{"compound": "(110) Heusler MnNi2Ge surface", "space_group": "Fm-3m", "system": "thickness t = 8.2 Å", "method": "DFT (PBE)", "surface formation energy [J m⁻²]": 1.30}
{"compound": "(100) t-lanthanum vanadate surface", "system": "thickness t = 3.8 Å", "method": "DFT (PBEsol)", "electron affinity χ [eV]": 3.45}
{"compound": "KNa2Au3Sb2", "space_group": "R3m", "method": "DFT (PBE)", "electron effective mass [m0]": 0.11}
{"compound": "(10-10) hexagonal Laves phase TaCr2 surface", "system": "thickness t = 12.6 Å", "method": "DFT (PBEsol)", "remark": "doubtful", "work function Φ [eV]": 4.38}
{"compound": "AgMg2", "space_group": "P63/mmc", "method": "PET-OMAD-S (machine-learned potential)", "enthalpy of formation [eV/atom]": 0.17}
{"compound": "Co2NiSi6", "space_group": "P-3m1", "system": "(11-20) surface, 7.5 Å film", "method": "DFT-LDA", "remark": "doubtful: it includes the strain energy of another functional's geometry", "surface formation energy [J m⁻²]": 2.01}
{"compound": "Ga2AlAs2Sb", "space_group": "Pmn21", "system": "Sn on the Sb site, 1 out of 4", "method": "DFT (PBEsol)", "a-axis lattice constant [Å]": 4.038, "lattice parameter b [Å]": 12.39, "cell parameter along the c axis [Å]": 5.908, "average distance from the impurity site to the 4 nearest atoms [Å]": 2.617, "relative change in mean atomic volume [%]": -0.059}
{"compound": "ordered Mg0.5Cd0.25Zn0.25O", "space_group": "Cm", "system": "neutral O vacancy (site 2 of 8), vs. pure elements, 32 atoms/cell", "method": "PW91", "remark": "doubtful: it includes the strain energy of another functional's geometry", "defect formation enthalpy ΔH_f [eV]": 4.38}
{"compound": "(100) Hf2PbSi surface", "space_group": "Pmn21", "system": "thickness t = 5.9 Å", "method": "DFT (PBEsol)", "work function Φ [eV]": 4.30}
{"compound": "ZrNbSi2", "space_group": "Pmc21", "system": "Sc substituting for Zr, 12.5% Sc", "method": "DFT (PBE)", "DOS near E_F (about ±0.4 eV) [states/eV per atom]": 0.472}
{"compound": "Ra", "system": "(110) film, about 11 Å thick, with Mo for the outermost Ra", "method": "r2SCAN meta-GGA", "net spin moment [μ_B/atom]": 3.35}
{"compound": "aluminum antimonide (AlSb)", "system": "(110) face, thickness t = 19.8 Å", "method": "DFT (PBE)", "IP [eV]": 4.81, "experiment": "ionisation energy 5.22 eV ((110) face)"}
{"compound": "ordered BeBr1.5Cl0.5", "space_group": "Cm", "method": "r2SCAN+D3(BJ)", "mean interatomic distance between bromine and its 2 nearest neighbouring atoms [Å]": 2.189, "mean interatomic distance between chlorine and its 2 nearest neighbouring atoms [Å]": 2.025}
{"compound": "Fe3ZnC", "space_group": "Pm-3m", "method": "DFT (PBEsol)", "net spin moment [μ_B/atom]": 0.83}
{"compound": "RuNiAl2", "system": "(110) film, about 10 Å thick, with Si for the outermost Al", "method": "DFT (PBE)", "DOS near E_F (about ±0.2 eV) [states/eV per atom]": 0.325}
{"compound": "InScO3", "space_group": "C2/m", "system": "(001) surface, 6.6 Å film", "method": "DFT (PBEsol)", "surface formation energy [J m⁻²]": 0.75}
{"compound": "Al7Ga2P3As6", "space_group": "Cm", "method": "DFT (PBEsol)", "hole effective mass m_h* harmonically averaged over directions [m0]": 0.235, "mixing energy relative to Ga3PAs2 and Al3PAs2 in the P3m1 structure [meV atom⁻¹]": 4.512}
{"compound": "Mg3ICl5", "space_group": "P31m", "system": "neutral Cl interstitial, vs. pure elements, 27 atoms/cell", "method": "PET-OMat-S+D3(BJ) (machine-learned potential)", "defect formation enthalpy ΔH_f [eV]": 1.17}
{"compound": "hexagonal GST-147", "system": "P on the Te site (site 3 of 4), 1 out of 21", "method": "rev-vdW-DF2", "a-axis lattice constant [Å]": 4.269, "cell parameter along the c axis [Å]": 23.44, "average distance from the impurity site to the 6 nearest atoms [Å]": 2.818, "relative change in mean atomic volume [%]": -2.032}
{"compound": "GaTe", "space_group": "R3m", "system": "sheet, 4 layers", "method": "SCAN", "remark": "doubtful", "IP [eV]": 4.81, "experiment": "GaTe (C2/m): ionisation energy 4.95 eV"}
{"compound": "ordered Hf0.5Ti0.5VO4", "space_group": "C222", "method": "PET-OMat-S (machine-learned potential)", "remark": "doubtful: the cell and its end members may not have kept one structure", "mixing energy relative to TiVO4 and HfVO4 in the I-4m2 structure [meV atom⁻¹]": 0.278}
{"compound": "rock-salt scandium monoselenide", "space_group": "Fm-3m", "method": "DFT (PBE)", "DOS near E_F (about ±0.2 eV) [states/eV per atom]": 0.633, "avg. Fermi velocity v_F [10⁵ m/s]": 6.331}
{"compound": "Te2TiO6", "space_group": "P21/c", "method": "DFT (PBE)", "electron effective mass [m0]": 1.28}
{"compound": "BaS", "system": "(110) film, about 11 Å thick, with Sr for the outermost Ba", "method": "HSE06@PBE", "IP [eV]": 4.81}